Within r²SCAN+rVV10, trigonal ReZrSeTe3 [P3m1, #156] (remark: without LO-TO splitting) is found to have a highest optical phonon frequency at Γ of 260 cm⁻¹. tetragonal ZrHfCN [P4/mmm, #123] was studied in OFR2, where its ΔH_f equals -1.59 eV atom⁻¹. Within WC, rhombohedral rubidium sodium lithium phosphide RbNaLiP [R3m, #160] (in the unit cell of RbNaLiAs) (remark: doubtful: the gap is so narrow that the bands may be crossed or inverted) is found to have a calculated band gap of 0.08 eV. K2HfCl2I4 [C2/m] (-1.2% uniaxial strain along [001]) was studied in SevenNet-0 (machine-learned potential), where its V/N equals 39.6 Å^3/atom. hexagonal LiBrF2 [P63/mmc, #194] was studied in r2SCAN, where its ΔH_f equals -1.78 eV atom⁻¹. orthorhombic ordered Zn0.4Cd0.6S0.2Se0.8 [Imm2, #44] was studied in PET-MAD-S 1.6 (machine-learned potential), where its V/N equals 25.6 Å^3/atom. hexagonal intermetallic Zr3Cu4Ga2 [P-62m, #189] was studied in MS-B86bl, where its average DOS within approximately ±0.2 eV of the Fermi level equals 0.566 states/eV per atom. ZnGa2SiAs4 [I-42m] (-1% biaxial strain in the (100) plane) was studied in PBEsol (remark: without LO-TO splitting), where its highest optical phonon frequency at Γ equals 385 cm⁻¹. Within HISS, orthorhombic lanthanum ruthenium platinum silicide La2RuPtSi6 [Amm2, #38] is found to have an average DOS within approximately ±0.4 eV of the Fermi level of 0.246 states/eV per atom and a mixing energy relative to LaPtSi3 and LaRuSi3 in the I4mm structure of -19.03 meV atom⁻¹. Within r2SCAN, pyrite-type SiO2 [Pa-3] is found to have a G_H of 244.6 GPa, a Young's modulus (Voigt–Reuss–Hill average) of 595.4 GPa, a C11 of 698.4 GPa, a C12 of 176.6 GPa and a C44 of 234.3 GPa. When SiO2 (amorphous, fused silica) is measured, the Young's modulus is 72 GPa (298 K). When SiO2 (amorphous, vitreous) is measured, the shear modulus is 31 GPa (298 K). monoclinic calcium tin oxide Ca2Sn3O8 [C2/m, #12] (under uniaxial strain of +1% in the [010] direction) was studied in PBEsol, where its V/N equals 13.9 Å^3/atom. monoclinic cesium potassium silver carbide Cs2KAg3C6 [C2/m, #12] was studied in PBEsol (remark: doubtful: it relaxed to a cell whose proportions differ from the given one's by over 8%), where its ΔH_f equals 0.43 eV atom⁻¹. trigonal indium gallium telluride In2GaTe3 [P-3m1, #164] (+2% biaxial strain parallel to (0001)) was studied in PBEsol, where its average DOS within approximately ±0.2 eV of the Fermi level equals 0.390 states/eV per atom, its orientationally averaged unscreened plasma frequency equals 5.656 eV, its in-plane Drude plasma frequency equals 5.729 eV, its c-axis unscreened plasma energy equals 5.506 eV, its orientation-averaged ρλ product equals 14.53 10⁻¹⁶ Ω m² and its product of resistivity and electron mean free path in the ab plane equals 13.97 10⁻¹⁶ Ω m². orthorhombic scandium indium aluminum nitride Sc2In3AlN6 [Cmmm, #65] was studied in PET-OMAD-S (machine-learned potential) (remark: without LO-TO splitting), where its highest optical phonon frequency at Γ equals 585 cm⁻¹. Within PBEsol, orthorhombic barium tungsten oxide Ba2WO5 [Pnma, #62] (under uniaxial strain of +2.4% in the [100] direction) (remark: without LO-TO splitting) is found to have a highest optical phonon frequency at Γ of 826 cm⁻¹. Within HISS, L12 SnPd3 (+2% biaxial strain parallel to (110)) is found to have a strain energy E_s of 8.374 meV atom⁻¹ and an avg. in-plane stress (+ = tension) of 4.391 GPa. orthorhombic ordered AlAs0.75Sb0.25 [Pmm2, #25] was studied in DSH, where its calculated minimum vertical band gap equals 1.574 eV. Within HSE06, tetragonal Co2CaSi2N [I4/mmm, #139] is found to have a ΔH_f of -0.55 eV atom⁻¹. rhombohedral BiZnK2Cs2P [R3m, #160] was studied in HSE06, where its V/N equals 44.8 Å^3/atom. trigonal InGeCrF6 [P3, #143] (under uniaxial strain of -1.5% in the [11-20] direction) was studied in rVV10 (remark: without LO-TO splitting), where its highest optical phonon frequency at Γ equals 534 cm⁻¹. Ni3Si [Pm-3m] (+2.25% shear strain between [110] and [001]) was studied in HSE06, where its calculated band gap equals 0.00 eV. In the lab, unstrained Ni3Si (Pm-3m) shows a band gap of 0 eV (metallic, no gap). Ga2TeSH2 [P1] was studied in HSE06+D3(BJ) (remark: doubtful: the cell and its end members may not have kept one structure), where its mixing energy relative to GaSH and GaTeH in the P1 structure equals 19.47 meV atom⁻¹. Within PET-OMat-S+D3(BJ) (machine-learned potential), HfSnSSe3 [P3m1] (at 2 GPa) is found to have a V/N of 23.0 Å^3/atom. Within HSE06, orthorhombic Ca3SiO [Imma, #74] is found to have a calculated band gap of 0.59 eV. Experimentally, it has a band gap of 0.87 eV (powder, diffuse reflectance).